## Cs4AgAuBr2 (I4/mmm)
r²SCAN+rVV10 results
computed bandgap: 1.62 eV

## AlPSe4 (I222, No. 23)
HSE06 results
computed bandgap: 2.21 eV

## MgHfNi2Bi2 (I-42d)
HSE06 results
computed bandgap: 0.22 eV

## ZrPdCuGa intermetallic (F-43m, No. 216)
r2SCAN results
computed bandgap: 0.00 eV

## Ba3Hg2P4 (C2/m)
HSE06 results
computed bandgap: 0.00 eV

## barium silver nitride (BaAgN) (C2/m, No. 12)
HSE06 results
computed bandgap: 0.00 eV

## GeMnS4 (C2/m, No. 12)
HSE06 results
computed bandgap: 0.92 eV

## cesium promethium yttrium sulfide (Cs4Pm3YS8) (R-3m, No. 166)
r²SCAN+rVV10 results
remark: 4f levels left out
computed bandgap: 2.40 eV

## rubidium silver fluoride (RbAg2F7) (C2/c, No. 15)
HSE06 results
computed bandgap: 2.97 eV

## sodium zinc iron oxide (Na4ZnFeO6) (C2, No. 5)
HSE06 results
computed bandgap: 1.10 eV

## EuO8P2Si (C2/m, No. 12)
HSE06 results
computed bandgap: 3.79 eV

## orthorhombic CoMnSi (Pnma, No. 62)
r2SCAN results
computed bandgap: 0.00 eV

## strontium calcium zinc silicide (SrCaZn2Si2) (P-3m1, No. 164)
HSE06 results
computed bandgap: 0.00 eV

## scandium oxide (Sc4O5) (I4/m, No. 87)
HSE06 results
computed bandgap: 0.00 eV

## lithium americium oxide (Li3AmO4) (I4/mmm, No. 139)
HSE06 results
computed bandgap: 3.08 eV

## Hf2Ir3Sn2 intermetallic (R3m, No. 160)
r2SCAN results
computed bandgap: 0.00 eV

## RbPm(SeO4)2 (P-3)
HSE06 results
remark: 4f levels left out
computed bandgap: 6.12 eV

## ZnIn2Se2S2 (C2)
HSE06 results
computed bandgap: 2.14 eV

## perovskite LaNO2Zr
GW (G₀W₀@r²SCAN) results
computed bandgap: 3.07 eV
experiment: band gap = 2.8 eV

## Bi3BrSe4 (C2/m, No. 12)
r²SCAN+rVV10 results
computed bandgap: 1.29 eV

## LiSn2SeS3 (R-3m)
HSE06 results
computed bandgap: 0.00 eV

## V3MoCr2 intermetallic (P4/mmm, No. 123)
r2SCAN results
computed bandgap: 0.00 eV

## kamchatkite ClCu3KO9S2 (Pnma, No. 62)
r2SCAN results
computed bandgap: 1.21 eV

## lithium thallium cadmium chloride (Li3Tl3CdCl8) (R-3m, No. 166)
HSE06 results
computed bandgap: 2.93 eV